{"compound": "manganese(II) tungstate", "space_group": "P2/c", "method": "revPBE", "εs": 21.0, "observed": "static permittivity 19.3 (298 K, component 11, at 5 to 500 kHz)"}
{"compound": "barium vanadium oxide (Ba₃V₄O₁₃)", "space_group": "C2/c", "method": "HSEsol", "εs": 9.8, "observed": "static permittivity 9.6 (polycrystal, microwave dielectric measurement)"}
{"compound": "rock salt lithium chloride", "space_group": "Fm3̄m", "method": "PBE", "εs": 15.5, "observed": "static permittivity 10.62 (at 166 kHz)"}
{"compound": "Ga₂BaGe₂O₈", "space_group": "P2₁/c", "method": "PBEsol", "εs": 7.8, "observed": "static permittivity 7 (P21/a, ceramic, at ~13 GHz, 98% dense)"}
{"compound": "NaCl-type potassium iodide", "method": "PBE", "εs": 5.9, "observed": "static permittivity 4.94 (NaCl structure)"}
{"compound": "barium neodymium zinc oxide (BaNd₂ZnO₅)", "space_group": "I4/mcm", "method": "r²SCAN", "εs": 24.7, "observed": "static permittivity 22.6 (ceramic, at 8.9 GHz)"}
{"compound": "calcium difluoride", "space_group": "Fm3̄m", "method": "r2SCAN+D3", "εs": 7.0, "observed": "static permittivity 6.8 (at 100 kHz)"}
{"compound": "cubic BaF2", "space_group": "Fm-3m", "method": "revPBE+D3", "εs": 9.2, "observed": "static permittivity 7.33 (fluorite)"}
{"compound": "YAlO3", "space_group": "Pnma", "method": "r2SCAN+D3", "εs": 16.4, "observed": "static permittivity 15.7 (at 10 GHz)"}
{"compound": "inverse spinel cobalt gallate", "space_group": "Imma", "method": "r2SCAN+U, with PBEsol+U's ε∞", "εs": 11.1, "observed": "CoGa2O4 (spinel, Fd-3m): static permittivity 9.2"}
{"compound": "rock salt potassium bromide", "method": "LDA", "εs": 4.8, "observed": "static permittivity 4.9"}
{"compound": "sillenite-type Bi₁₂GeO₂₀", "method": "HSEsol", "εs": 35.3, "observed": "static permittivity 38 (point group 23, single crystal)"}
{"compound": "zinc blende silver(I) iodide", "method": "PBE+D3", "εs": 7.0, "observed": "static permittivity 7 (zinc blende)"}
{"compound": "parascandolaite (potassium magnesium trifluoride)", "method": "PBEsol", "εs": 7.1, "observed": "static permittivity 5.39 (single crystal, infrared reflectivity at room temperature)"}
{"compound": "rock-salt RbCl", "space_group": "Fm-3m", "method": "revPBE", "εs": 6.8, "observed": "static permittivity 4.81 (NaCl structure, 298 K, at 1.6 kHz)"}
{"compound": "germanium-I", "method": "r2SCAN+rVV10", "εs": 17.0, "observed": "static permittivity 16 (roughly, at room temperature)"}
{"compound": "TmFeO3", "space_group": "Pnma", "method": "HSEsol", "εs": 24.4}
{"compound": "anhydrous sodium sulfate-V", "method": "B3LYP", "εs": 5.9, "observed": "static permittivity 7.9 (298 K)"}
{"compound": "rutile-type manganese difluoride", "method": "BLYP", "εs": 9.5}
{"compound": "Al2Mo3O12", "space_group": "P21/c", "method": "r2SCAN+D4", "εs": 6.7}
{"compound": "rhombohedral tetraboron carbide", "method": "B3LYP", "εs": 8.1, "observed": "static permittivity 10 (rhombohedral)"}
{"compound": "barium gadolinium zinc oxide (BaGd₂ZnO₅)", "space_group": "Pnma", "method": "RPBE", "εs": 31.7, "observed": "static permittivity 17.2 (ceramic, at 9.8 GHz)"}
{"compound": "lithium magnesium vanadium oxide (LiMgVO₄)", "space_group": "Cmcm", "method": "LDA", "εs": 8.9, "observed": "static permittivity 9.1 (microwave dielectric measurement)"}
{"compound": "ilmenite nickel titanium oxide", "space_group": "R3̄", "method": "PBE+D3", "remark": "D3 may have made this false", "εs": 25.4, "observed": "static permittivity 14.83 (powder, 0 K, capacitance at 1 kHz)"}
{"compound": "stibiocolumbite (NbSbO₄)", "method": "r2SCANh", "εs": 61.7}
{"compound": "monoclinic trisodium hexafluoroaluminate", "method": "PBE0", "εs": 6.8, "observed": "static permittivity 6 (bulk value)"}
{"compound": "zinc blende aluminium phosphide", "space_group": "F4̄3m", "method": "LDA", "εs": 10.5, "observed": "static permittivity 9.8 (compilation)"}
{"compound": "double perovskite TaAlCa₂O₆", "method": "PBE+D3", "εs": 22.0, "observed": "Ca(Al0.5Ta0.5)O3 (alloy, perovskite, P21/c): static permittivity 20 (ceramic, microwave frequency)"}
{"compound": "zinc blende ZnTe", "method": "PBEsol", "εs": 11.5, "observed": "static permittivity 9.7 (zincblende, 300 K)"}
{"compound": "ScF3", "space_group": "Pm-3m", "method": "HSE06+D3", "εs": 7.0}
{"compound": "BT4", "space_group": "Pmmn", "method": "r2SCAN+D3", "εs": 43.2, "observed": "static permittivity 40 (ceramic, approximate, microwave frequency)"}
{"compound": "MgTa2O6", "space_group": "P42/mnm", "method": "PBEsol", "εs": 32.0, "observed": "static permittivity 30.3 (ceramic, at microwave frequencies)"}